orthorhombic NbAg in Cmmm, no. 65, using the MoAg cell parameters; PBEsol; DOS within ~0.2 eV of EF 0.778 states/eV per atom; mean Fermi velocity ⟨vF⟩ 6.036 10⁵ m/s
hexagonal Y3TiO6 in P-62m, no. 189; HSE03; maximum atom-resolved spin moment 0.732 Bohr magnetons
hexagonal MnCoGe in P6_3/mmc, no. 194, +2% biaxial (0001) strain at constant perpendicular cell length; PBEsol; mean distance to the closest neighbouring atom 2.416 Å; minimum first-shell coordination distance d_min of Co 2.369 Å; longest center-to-vertex distance in the Co coordination polyhedron 2.681 Å
orthorhombic PdAsSe in Immm, no. 71, at 20 GPa; LDA; DOS within ~0.2 eV of EF 0.459 states/eV per atom
rhombohedral Cr3NiO6 in R3, no. 146; PBE (remark: not the ground state; doubtful); DOS within ~0.2 eV of EF 0.558 states/eV per atom; near-EF spin polarization 99.42 %
tetragonal ordered CsSn0.5Ge0.5Cl3 in P4/m, no. 83; PBE0@PBE; calculated Eg 1.88 eV
tetragonal K2PbSnBr6 in P4/mmm, no. 123, using the K2PbSnI6 cell parameters; PBE; mean distance to the closest neighbouring atom 3.332 Å; mean bond length between the Br site and its 2 nearest neighbours 3.162 Å
hexagonal Mg2Cr3O8 in P6_3mc, no. 186; r²SCAN; maximum atom-resolved spin moment 2.230 Bohr magnetons
monoclinic ZnAl6SiN8 in Pm, no. 6, -1.5% isotropic strain within the (010) plane; PET-OMat-S (machine-learned potential); mean atomic volume 10.4 Å³/atom
trigonal ordered CuCl0.5Br0.5 in P3m1, no. 156; PBEsol; C13 46.24 GPa; C33 89.13 GPa; C44 9.14 GPa
Sn4Se3STe4, sheet; HSE03 (remark: doubtful: the step to a band edge, which was taken from another method's bands, may not hold here); calculated Eg 0.00 eV
orthorhombic Ti3WSi8 in Amm2, no. 38; r²SCAN; DOS within ~0.4 eV of EF 0.446 states/eV per atom
orthorhombic Cd2ZnTe3 in Cmc2_1, no. 36, +1% isotropic strain within the (010) plane; PBE; CBM effective mass 0.06 m₀
rhombohedral NaTiNBr in R3m, no. 160, -1.5% isotropic strain within the (0001) plane; AM05; net magnetic moment μ 0.21 Bohr magnetons per atom
orthorhombic ordered In0.75Ga0.25P0.5As0.5 in Amm2, no. 38, at 2 GPa; GW (G₀W₀@PBEsol); calculated Eg 0.79 eV
orthorhombic SrPbZr2O6 in Amm2, no. 38; BLYP; CBM effective mass 0.72 m₀
MoWS4 in P-6m2; r2SCAN+D3(BJ); formation energy from the elements -1.02 eV atom⁻¹
zinc-blende CuCl in F-43m; CHGNet 0.3.0+D3(BJ) (machine-learned potential); mean atomic volume 18.7 Å³/atom [experiment: volume = 19.90 Å³/atom (diffraction)]
trigonal ordered GaP0.5Sb0.5 in P3m1, no. 156, using the Ga2AsSb cell parameters; HSE06+D3(BJ); calculated Eg 0.00 eV
α-LiBO2; PBEsol; mean atomic volume 9.3 Å³/atom [experiment: volume = 9.26 Å³/atom (diffraction)]
Hf6AlSiC4 in P-6m2; PBEsol; DOS within ~0.4 eV of EF 0.261 states/eV per atom
orthorhombic ordered In0.5Ga0.5Se in I222, no. 23, using the InGaTe2 cell parameters; GLLB-SC; calculated Eg 1.41 eV
švenekite (CaH4As2O8); HSE06@PBE; calculated direct gap Eg,dir 5.752 eV
hexagonal YNbN2S in P-6m2, no. 187, under uniaxial strain of +1% in the [0001] direction; PBE0@PBE; calculated direct gap Eg,dir 2.069 eV